Computed values

formula  space group  system  method  remark  top zone-centre optical mode [1/cm]  measured
Ni₂CaSi  Pmmn, No. 59  -  DFT (PBEsol)  without LO-TO splitting  418  -
ordered Sc₀.₂₅In₀.₅Al₀.₂₅N  R-3m, No. 166  -  r2SCAN meta-GGA  without LO-TO splitting  661  -
CuMgP  P6₃mc, No. 186  -  SevenNet-l3i5 (machine-learned potential)  without LO-TO splitting  287  -
Hg₃Se₂Te  P3m1, No. 156  -  PET-OMAD-S (machine-learned potential)  without LO-TO splitting  172  -
HfGeS₄  I4₁/a, No. 88  -  r2SCAN meta-GGA  without LO-TO splitting  407  -
Al₄N₃P  P3m1, No. 156  under 9 GPa  DFT (PBEsol)  without LO-TO splitting  783  -
ordered Mg₀.₂₅Zn₀.₅Hg₀.₂₅Te  Pm, No. 6  -  PET-OMat-S (machine-learned potential)  without LO-TO splitting  252  -
MgCaSeS  Amm2, No. 38  uniaxially strained by -3.6% along [010]  MACE-MPA-0 (machine-learned potential)  without LO-TO splitting  325  -
Zr₂PtS₃Se₃  P3m1, No. 156  -  MACE-MPA-0+D3(BJ) (machine-learned potential)  without LO-TO splitting  302  -
Sn₂AuInCu₂  P-4m2, No. 115  -  HSE06 hybrid DFT  without LO-TO splitting  179  -
AgBrCl  P21/m  +2% uniaxial strain along [010]  rVV10  without LO-TO splitting  219  -
ordered In₀.₈Ga₀.₂As₀.₂Sb₀.₈  Imm2, No. 44  under biaxial strain of +2.4% in the (001) plane  PET-OMat-S (machine-learned potential)  without LO-TO splitting  187  -
NbVRu  I4mm  -  PET-MAD-S 1.6 (machine-learned potential)  without LO-TO splitting  323  -
TiV₂SiC₄  P3m1, No. 156  -  HSE06 hybrid DFT  without LO-TO splitting  773  -
BiSeCl  P6₃mc, No. 186  constrained to the BiSeBr lattice  HSE06+D3  without LO-TO splitting  209  -
VLi₃O₄  I-42m, No. 121  -  r2SCAN meta-GGA  without LO-TO splitting  839  VLi3O4 (Pmn21): highest zone-centre phonon 884 cm⁻¹ (powder, infrared absorption)
LiO  P42/mnm  -2% biaxial strain in the (001) plane  DFT (PBEsol)  without LO-TO splitting  881  unstrained LiO (P63/mmc): highest zone-centre phonon 790 cm⁻¹ (powder, Raman)
SnHgCu₂Se₂Te₂  Fmm2, No. 42  -  r2SCAN meta-GGA  without LO-TO splitting  208  -
Ag2Te  P63/mmc  -  r2SCAN meta-GGA  without LO-TO splitting  107  -
AgZnPd₄Ca₄  C2/m, No. 12  -  r2SCAN meta-GGA  without LO-TO splitting  222  -
ordered Cd₀.₂₅Zn₀.₇₅Se₀.₇₅Te₀.₂₅  Pmm2, No. 25  uniaxially strained by +1.2% along [010]  HSE06 hybrid DFT  without LO-TO splitting  219  -
Mo₂ScSi₂  P4/mbm, No. 127  -  PET-MAD-S 1.6 (machine-learned potential)  without LO-TO splitting  491  -
AlNi₂  Cmc2₁, No. 36  under 10 GPa  MACE-MPA-0 (machine-learned potential)  without LO-TO splitting  387  -
Cd2Mg3S2Te3  R3m  -  DFT (PBEsol)  without LO-TO splitting  302  -